{"formula": "h-MgO", "sg": "P63/mmc", "xc": "r²SCAN+rVV10", "calculated least direct gap [eV]": 4.05, "experiment": "MgO (Fm-3m): band gap = 7.8 eV"}
{"formula": "KC4ON3H2", "sg": "P21/c", "xc": "HSE06", "calculated least direct gap [eV]": 5.13}
{"formula": "tetragonal ordered Mg0.25Zn0.75Te", "sg": "I-42m", "xc": "HSE06+D3", "calculated least direct gap [eV]": 2.59, "calculated band gap with spin-orbit coupling [eV]": 2.28, "density [g/cm³]": 5.30, "energy above competing phases [meV/atom]": 29, "experiment": "Mg0.25Zn0.75Te (alloy, F-43m): band gap = 2.4 eV (UV-vis-NIR transmittance)"}
{"formula": "tetragonal Ag2CuSbS4", "sg": "I-42m", "xc": "HSE06", "calculated least direct gap [eV]": 0.67, "calculated band gap with spin-orbit coupling [eV]": 0.66}